Calculated properties

Calculations on the tetragonal ordered MgSe0.5Te0.5(110) surface (I-42d, tetragonal) (13.1 Å film) with GGA-PBEsol yield a specific surface energy of 0.4 J/m².
With HSE06, we obtain for the neutral silicon vacancy in tetragonal SrZn2AlSi (I4mm, tetragonal) (25-atom cell) a density of states within about 0.4 eV of the Fermi energy of 0.256 states/eV per atom.
With r²SCAN, we obtain for a substitutional lead impurity at the aluminum site (site 2 of 2) in tetragonal MgZr12Al3 (P4/mmm, tetragonal) (1 in 6) an a-axis lattice constant of 4.424 angstrom, a unit-cell edge length c of 17.62 angstrom, a doped-site bond distance d_avg, averaged over the 12 nearest neighbours of 3.151 angstrom and a change in cell volume per atom of 1.115 %.
Calculations on hexagonal ordered Na1.5Li0.5CO3 (P-6m2, hexagonal) with mTASK (remark: doubtful) yield a conduction-band effective mass of 2.44 mₑ.
With HSE06, we obtain for a neutral In interstitial in In7AlSb8 (Amm2) (32-atom cell, from the pure elements) (remark: doubtful: it includes the strain energy of another functional's geometry) a formation energy E_f of 2.2 eV.
Calculations on the monoclinic CaTl2Br4(100) surface (C2/m, monoclinic) (12.2 Å film) with PET-OMAD-S (machine-learned potential) yield a specific surface energy of 0.1 J/m².
With HSE06, we obtain for a neutral Ag vacancy (site 2 of 2) in RbAgBr3 (I4/m) (30-atom cell, from the pure elements) (remark: doubtful: it includes the strain energy of another functional's geometry) a formation energy E_f of 1.8 eV.
With r2SCAN+rVV10, we obtain for the neutral selenium vacancy (site 2 of 8) in trigonal ordered Ta0.5Nb0.5WSe4 (P3m1, trigonal) (36-atom cell, from the pure elements) a formation energy E_f of 3.7 eV.
With rVV10, we obtain for tetragonal Heusler Rh2CoSb a magnetization M of 0.5 μB per atom. Measurements on it find a saturation moment per atom of 0.65 μB (tetragonal D0_22 Heusler, single crystal, 2 K, magnetometry).
Calculations on Al substituting for Cd (site 2 of 2) in Ba2Cd2As3 (C2/m) (1 in 12) with r²SCAN yield a substitution energy of 0.2 eV.
Calculations on a substitutional sulfur impurity at the selenium site (site 2 of 6) in monoclinic MgCd2Se3 (Cm, monoclinic) (1 in 12) with mBEEF yield a calculated largest gap near EF of 1.856 eV and a calculated E_gap (HOMO-LUMO) of 1.856 eV.
With PET-OMat-S+D3(BJ) (machine-learned potential), we obtain for neutral antisite aluminum on the indium sublattice (site 3 of 4) in trigonal In2AlP2As (P3m1, trigonal) (48-atom cell, from the pure elements) a formation energy E_f of -0.7 eV.
Calculations on a substitutional lanthanum impurity at the strontium site in monoclinic SrCa2Zn2 (C2/m, monoclinic) (1 in 5) with r2SCAN+SOC (remark: doubtful: it includes the strain energy of another functional's geometry) yield a substitution energy of 0.3 eV.
With HSE06, we obtain for the rhombohedral ordered Hg0.2Zn0.8S0.6Te0.4(11-20) surface (R3m, rhombohedral) (8.1 Å film) a calculated band-gap energy of 2.3 eV.
With vdW-DF-C09, we obtain for neutral antisite tin on the gold sublattice in tetragonal NiAuSn4 (P4/mmm, tetragonal) (24-atom cell) a density of states within about 0.4 eV of the Fermi energy of 0.484 states/eV per atom.
With M05-2X, we obtain for the neutral selenium vacancy (next to 1 Cd and 3 Mg) in monoclinic Mg2Cd5Se2Te5 (Cm, monoclinic) (42-atom cell) a calculated largest gap near EF of 3.737 eV and a calculated E_gap (HOMO-LUMO) of 3.737 eV.
Calculations on hexagonal Mo3VS6Se2 (P-6m2, hexagonal) with PBEsol+DMFT yield a largest local d moment surviving at long times in the paramagnet of 0.516 Bohr magnetons and a largest instantaneous d-electron local moment of 1.847 Bohr magnetons.
With HISS, we obtain for the monoclinic FeSbSe(010) surface (P21/c, monoclinic) (9.0 Å film) an E_vac − E_VBM of 4.8 eV.
Calculations on neutral antisite tungsten on the molybdenum sublattice (site 2 of 3) in orthorhombic W7Mo5 (Cmmm, orthorhombic) (24-atom cell, Mo-rich) with HSE06 (remark: doubtful: it includes the strain energy of another functional's geometry) yield a formation energy E_f of 0.0 eV.
With GGA-PBEsol, we obtain for tetragonal YNbO4 (I41/a, tetragonal) a 50th-percentile optical transition energy of 7.878 eV.
With HSE06, we obtain for a substitutional bismuth impurity at the selenium site in trigonal ordered GeS0.5Se0.5 (P3m1, trigonal) (1 in 9) a density of states within about 0.4 eV of the Fermi energy of 0.097 states/eV per atom.
Calculations on the trigonal LaLuO3(11-20) surface (P3m1, trigonal) (5.6 Å film) with MACE-MPA-0+D3(BJ) (machine-learned potential) yield a specific surface energy of 1.4 J/m².
With PET-MAD-S 1.6+D3(BJ) (machine-learned potential), we obtain for a 2D form of monoclinic ordered W0.8Mo0.2S1.2Te0.8 (Cm, monoclinic) (1 layer) a cleavage energy Ecl of 0.4 J/m².
Calculations on the tetragonal Ta7Mo(100) surface (I4/mmm, tetragonal) (6.9 Å film) with r2SCAN+rVV10 (remark: doubtful) yield a density of states within about 0.2 eV of the Fermi energy of 1.131 states/eV per atom.